Simulation summary

Calculations on MoZr5N5 in C2/m (using the HfZr5N5 cell parameters) with DFT-PBEsol yield a density of states within about 0.4 eV of the Fermi energy of 0.517 states/eV per atom.
With PBEsol+DMFT, we obtain for Sr2Fe2CP2 in C2/m a largest persistent d-electron local moment in the paramagnet of 0.217 μB, a largest instantaneous d-shell magnetic moment of 1.721 μB and a mass enhancement m*/m of 1.238.
With HSEsol, we obtain for NaMnAsO4 in I-4 an average volume per atom of 15.5 Å³ per atom. As measured, NaMnAsO4 (Pnma) has a volume of 12.76 Å³/atom (diffraction).
With HSE06+D3(BJ), we obtain for CH7N7O4 in Pc (remark: doubtful) a hole effective mass mh* harmonically averaged over directions of 4.960 mₑ.
Calculations on BaAl2Ga2O7 in P63/m (under an applied pressure of 3 GPa) with hybrid DFT (HSE06) yield a computed min. direct gap of 5.958 eV and a hole effective mass mh* harmonically averaged over directions of 2.142 mₑ.
With PET-OMat-S+D3(BJ) (machine-learned potential), we obtain for COS in R3m (remark: without LO-TO splitting) a top zone-centre optical mode of 2027 cm^-1. Experimentally, COS (R3m) has a highest zone-centre phonon of 2004 cm⁻¹ (film, 65 K, infrared transmission at normal incidence).
Calculations on Ga5Al2P4Sb3 in R3m with PET-OMAD-S (machine-learned potential) yield a compression modulus of 63 GPa.
Calculations on MoV2C in Cmcm with DFT (r2SCAN) yield a density of states within about 0.2 eV of the Fermi energy of 0.454 states/eV per atom.